Calculated properties

[PET-OMAD-S (machine-learned potential)] YO2 (space group C2/m): volume per atom = 12.6 Å^3/atom; vs observed: YO2 (P21/c): volume = 17.16 Å³/atom (diffraction)
[HSE06] In2Al3GaAs4P2 (space group Cm), at 3 GPa: volume per atom = 22.9 Å^3/atom
[r2SCAN] Co5IrNi2Si4 (space group I-42m): volume per atom = 12.3 Å^3/atom
[WC] wurtzite BP (space group P63mc), +1.5% biaxial strain in the (11-20) plane: volume per atom = 12.2 Å^3/atom; vs observed: unstrained BP (F-43m): volume = 11.68 Å³/atom (diffraction)
[HSE06] Sc2S (space group P4/nmm): volume per atom = 20.3 Å^3/atom
[SevenNet-0 (machine-learned potential)] ZrWCoSi2 (space group F222): volume per atom = 15.1 Å^3/atom
[vdW-DF3-opt1] MgSc2Se (space group R-3m): volume per atom = 22.3 Å^3/atom
[EAM (force field)] PtPd3 (space group Pmm2): volume per atom = 14.7 Å^3/atom
[PBEsol] NbW3Ru2C3 (space group P3m1): volume per atom = 12.3 Å^3/atom
[HSE06] YHOSe (space group P21/m), -4.5% biaxial strain in the (001) plane: volume per atom = 15.9 Å^3/atom
[r2SCAN] Mo3Rh5 (space group Amm2): volume per atom = 14.2 Å^3/atom
[PBEsol] V3W2Al (space group P4/mmm): volume per atom = 14.2 Å^3/atom
[rVV10] Ti4Nb4SeS3 (space group I4mm): volume per atom = 17.9 Å^3/atom
[PET-OMAD-S (machine-learned potential)] Mg2ZnO3 (space group I4/mmm): volume per atom = 9.5 Å^3/atom
[OFR2] LaPtBiO6 (space group P312): volume per atom = 14.5 Å^3/atom
[rMS-RPBEl] InGa2PSb2 (space group P3m1): volume per atom = 28.3 Å^3/atom
[MACE-MPA-0+D3(BJ) (machine-learned potential)] NiAs-type BeS: volume per atom = 12.0 Å^3/atom
[LDA] CsAsH (space group P-1): volume per atom = 25.5 Å^3/atom
[vdW-DF2] ScAlN2 (space group P-4m2), at 4 GPa: volume per atom = 12.9 Å^3/atom
[PBEsol] Ta4SnC2P (space group P-6m2): volume per atom = 14.3 Å^3/atom
[r2SCAN] Sr2CoAuP (space group P4/mmm): volume per atom = 27.2 Å^3/atom
[optB88-vdW] cubic SrCl2: volume per atom = 28.5 Å^3/atom; vs observed: volume = 28.23 Å³/atom (diffraction)
[BLYP+D3] tetragonal BiOCl (space group P4/nmm): volume per atom = 20.3 Å^3/atom; vs observed: volume = 18.59 Å³/atom (diffraction)
[SevenNet-l3i5 (machine-learned potential)] HfTiZn4 (space group Pmmm): volume per atom = 16.2 Å^3/atom
[SevenNet-0+D3(BJ) (machine-learned potential)] CaMgS2 (space group Cmcm): volume per atom = 21.6 Å^3/atom
[PBEsol] Sn3SiGe4 (space group Pmm2), at 6 GPa: volume per atom = 24.5 Å^3/atom
[SevenNet-l3i5 (machine-learned potential)] Y2VAsO8 (space group I-4m2): volume per atom = 13.8 Å^3/atom
[r²SCAN-L] TiAu4 (space group I4/m): volume per atom = 17.4 Å^3/atom
[PET-OMat-S (machine-learned potential)] Y2Rh3Ge (space group R-3m): volume per atom = 18.0 Å^3/atom
[AM05] Li2BaCaSb2 (space group P-3m1): volume per atom = 27.2 Å^3/atom
[r2SCAN] BaMgS2O8 (space group P-3m1): volume per atom = 14.0 Å^3/atom
[PET-OMat-S (machine-learned potential)] PtCu (space group P4mm): volume per atom = 13.8 Å^3/atom